PBEsol predicts that antiperovskite Sc3InC (Pm-3m) has a density of states within about 0.2 eV of the Fermi level of 0.152 states/eV per atom, a shear modulus (Hill average) of 87.79 GPa, a Young's modulus (Hill average) of 206.2 GPa, an elastic constant C11 of 230.7 GPa, an elastic constant C12 of 42.91 GPa and an elastic constant C44 of 83.92 GPa. PBEsol predicts that delafossite GaCuO$_2$ has a shear modulus (Hill average) of 61.74 GPa, a Young's modulus (Hill average) of 164.9 GPa, an elastic constant C11 of 243.3 GPa, an elastic constant C12 of 87.05 GPa and an elastic constant C13 of 107.1 GPa. PBEsol predicts that CuAu-ordered Ga2PAs (P-4m2) has a bulk modulus of 78 GPa. mBJ predicts that cubic perovskite HgCsF$_3$ (at 2.5 GPa) has a hole mass (harmonic mean over directions) of 0.940 m_e. PBE predicts that zinc blende AlAs (F$\bar{4}$3m, cubic) (+1.5% biaxial strain in the (110) plane) has a lowest optical phonon at the zone centre (negative if imaginary) of 333.4 cm⁻¹. PBEsol predicts that HfTiN2 (P4/mmm) (1 + 1 superlattice) has a resistivity times mean free path, ρλ (along c) of 6.114 10⁻¹⁶ Ω m². GW (G0W0 from PBE) predicts that rock salt MgS (+1% biaxial strain in the (001) plane) has a computed smallest direct gap of 5.122 eV. PBEsol predicts that half-Heusler NiScSb (at 2.5 GPa) has a volume of 17.9 Å³ per atom. PBEsol gives fluorite-type PtGa2 (Fm-3m) (at 4 GPa) a lattice constant a of 5.867 Å, a density of 11.00 g/cm³, a mean distance to the nearest neighbour of 2.540 Å, a shortest distance from Ga to its first shell of neighbours of 2.540 Å, a longest distance from Ga to its first shell of neighbours of 2.540 Å and a change in volume of -2.774 %. In the lab, PtGa2 (fluorite, Fm-3m) at ambient pressure shows a = 5.911 Å. PBEsol predicts that cubic GaSb has a bulk modulus of 52 GPa. When it is measured, the bulk modulus is 57.92 GPa. mBJ gives AlBNAs (R3m, rhombohedral) (-2% biaxial strain in the (0001) plane) a computed band gap of 0.74 eV. PET-OMat-S (machine-learned potential) predicts that Mo2NbCN2 (P3m1) (remark: without LO-TO splitting) has a highest zone-center phonon of 695 cm⁻¹. PBEsol predicts that Hf$_2$CN (P4/mmm, tetragonal) has an elastic constant C13 of 108.4 GPa, an elastic constant C33 of 607.2 GPa, an elastic constant C44 of 184.8 GPa, a Poisson's ratio (Hill average) of 0.198, a longitudinal speed of sound in a polycrystal of 6.390 km/s and a transverse speed of sound in a polycrystal of 3.920 km/s. PW91+SOC predicts that macedonite (TiPbO$_3$) (+1.6% biaxial strain in the (001) plane) (remark: doubtful: it relaxed to a cell whose proportions differ from the given one's by over 8%) has a volume of 13.9 Å³ per atom. As measured, unstrained TiPbO3 (P4mm) has a volume of 12.62 Å³/atom (298 K, diffraction). revPBE predicts that MgCNi3 (Pm-3m) (-3.6% biaxial strain in the (001) plane) has a computed band gap of 0.00 eV. In experiments on unstrained MgCNi3 (perovskite, Pm-3m), the band gap is 0 eV (a metal, no gap). PBEsol gives NiAs-type NiSb (-3% uniaxial strain along [0001]) a lowest optical phonon at the zone centre (negative if imaginary) of 129.9 cm⁻¹, a resistivity from phonons at 300 K (in the basal plane) of 8.462 μΩ cm, a resistivity from phonons at 300 K (along c) of 12.31 μΩ cm, an electron-phonon coupling constant λ of 0.334 and an electrons' mean free path at 300 K of 11.00 nm.